DFT results

According to rVV10, a sheet of Hf3Ta2S2Se8 (Cm) (2 layers) has an electron work function of 5.3 eV. At the TM level, a neutral Ac-on-Sc antisite defect in ScAcO3 (Imma) (30-atom cell, from the pure elements) (remark: doubtful: it includes the strain energy of another functional's geometry) shows a formation energy of 4.5 eV. At the DFT (r2SCAN) level, Nb on the Si site in zinc silicate phase II (1 in 4) (remark: doubtful: a missing or small moment may come from starting with too little spin, or none) shows a substitution energy of 2.6 eV. At the MACE-MPA-0 (machine-learned potential) level, Pt3Rh4Fe2 (C2/m) (remark: not the ground state) shows a formation enthalpy of -0.1 eV/atom. According to optPBE-vdW, Ru11MnLa6Sb12 (Cmm2) has a DOS near EF (about ±0.4 eV) of 0.680 states/eV per atom, a near-EF spin polarization of -9.61 % and a largest local spin magnetic moment μ_spin of 2.994 μ_B. At the DFT (PBEsol) level, H substituting for O (site 1 of 5) in CaGe2O5 (P-1) (1 in 20) (remark: doubtful: the moment doesn't fit the electron count, so bands are partly filled on this k-mesh) shows a calculated largest gap near EF of 2.293 eV and a calculated HOMO-LUMO gap of 0.000 eV. According to DFT (PBEsol), GaNi3Pt4 (I4/mmm) has a formation enthalpy of -0.3 eV/atom. According to PET-OMat-S (machine-learned potential), Nb4Ru4CN3 (I4mm) has a shear modulus (VRH average) of 139.6 GPa, a Hill Young's modulus EH of 358.6 GPa, a maximum zone-centre phonon frequency ω_max of the modelled cell of 627.7 cm-1, a formation energy referenced to the P4/nmm phases of NbRuN and NbRuC of 7.496 meV atom⁻¹, a Poisson's ratio (Hill) of 0.284 and an aggregate compressional wave velocity VP of 7.045 km s⁻¹. At the PET-OMat-S+D3(BJ) (machine-learned potential) level, Al2Se3 (aluminum selenide) (Cmc21) shows a bulk elastic modulus of 37 GPa. At the DFT (r2SCAN) level, the (010) surface plane of Ag2Se (silver selenide) (Pnma) (7.2 Å film) shows a VBM depth below vacuum of 5.0 eV. At the hybrid DFT (HSE06) level, BaEu3H4Cl4 (I4mm) shows a largest local spin magnetic moment μ_spin of 6.868 μ_B and a formation energy referenced to the P4/nmm phases of EuHCl and BaHCl of 12.88 meV atom⁻¹. According to hybrid DFT (HSE06), GaIn4NAs4(100) surface (I-4) (9.1 Å film) has a VBM depth below vacuum of 5.3 eV. According to BLYP, the (10-11) surface of hcp Al (P63/mmc) (19.6 Å film) (remark: doubtful: it includes the strain energy of another functional's geometry) has a γ_surf of 0.3 J/m^2. Experiment gives Al (fcc, Fm-3m) a mean surface energy of 1.14 J/m². At the rev-vdW-DF2 level, a 2D slab of HfS2Cl2 (C2/m) (1 layer) shows a formation enthalpy of -1.5 eV/atom. According to SevenNet-0 (machine-learned potential), tetragonal CrB (I41/amd) has a V/N of 8 Å³/atom. Experimentally, CrB (Cmcm) has a volume of 8.50 Å³/atom (diffraction). According to DFT (r2SCAN), MnTa(110) surface (Pm-3m) (8.6 Å film) has an average nearest-neighbor distance of 2.635 Å, a film thickness t from the outermost nuclear positions of 6.550 Å and a shortest nearest-neighbor distance of 2.633 Å. According to DFT (r2SCAN), the (001) surface of RhGa4 (P-421c) (13.0 Å film) has a γ_surf of 1.1 J/m^2. According to mBEEF, In on the Ir site in AgIrSc2 (P4/mmm) (1 in 8) (remark: doubtful: it includes the strain energy of another functional's geometry) has a substitution energy of 0.7 eV. At the DFT (r2SCAN) level, Au substituting for Pt in Ca3Pt2Ga4 (C2/m) (1 in 6) shows a substitution energy of 0.7 eV. At the DFT (PBEsol) level, BiY4Te3(100) surface (I4/mmm) (15.3 Å film) shows a DOS near EF (about ±0.2 eV) of 0.484 states/eV per atom. According to DFT (r2SCAN), BiCdBaF (P4/nmm) has a calculated energy band gap of 0.5 eV. At the hybrid DFT (HSE06) level, Ge on the B site in Ca3BSbO3 (P63/mmc) (1 in 6) shows a cell parameter a of 5.189 Å, a lattice parameter c of 12.77 Å, a mean distance between the dopant and its 3 nearest neighbours of 1.805 Å and a relative change in mean atomic volume of 1.788 %. According to revPBE0, VMoO5 (vanadyl molybdate) (P4/n) (remark: doubtful) has a calculated largest gap near EF of 3.294 eV. Experimentally, it has an optical gap of 0.9 eV (direct allowed plot, lower of two edges, photoacoustic spectroscopy). At the hybrid DFT (HSE06) level, Mn substituting for Ti in Ti2Rh (I4/mmm) (1 in 18) shows a DOS near EF (about ±0.4 eV) of 0.384 states/eV per atom, a near-EF spin polarization of 9.22 % and a largest local spin magnetic moment μ_spin of 4.140 μ_B. At the DFT (LDA) level, LuSbI6 (C2) (remark: doubtful: it includes the strain energy of another functional's geometry) shows a formation enthalpy of -1.2 eV/atom. At the hybrid DFT (HSE06) level, the (100) surface of K2CdSnS4 (C2) (7.1 Å film) shows a γ_surf of 0.2 J/m^2. According to hybrid DFT (HSE06), Ni on the Cu site (site 3 of 3) in Cu5Si2S7 (P1) (1 in 10) (remark: doubtful) has a substitution energy of -1.0 eV. According to DFT (LDA), the (110) surface of AgInBi (F-43m) (12.0 Å film) has an electron work function of 4.5 eV. According to DFT (PBEsol), a neutral vacancy on the Ni sublattice in CuNi3Co3 (P63/m) (28-atom cell) has an avg. 1NN radial relaxation around the defect (+ outward, − inward) of -0.024 Å and a largest displacement of a host atom of 0.034 Å. At the SevenNet-l3i5 (machine-learned potential) level, a neutral Cr-on-N antisite defect (site 1 of 2) in WCrN2 (Cm) (32-atom cell, from the pure elements) shows a formation energy of 4.6 eV. At the DFT (r2SCAN) level, Pd25Nb9Ge2 (C2) (far pair) shows a DOS near EF (about ±0.4 eV) of 0.572 states/eV per atom and an E_int of the pair (< 0 for attraction) of 0.921 eV. According to hybrid DFT (HSE06), Zn on the Nb site in B-niobium pentoxide (1 in 8) (remark: doubtful) has a calculated largest gap near EF of 2.212 eV. When undoped Nb2O5 (U3O8 type) is measured, the band gap is 3.3 eV.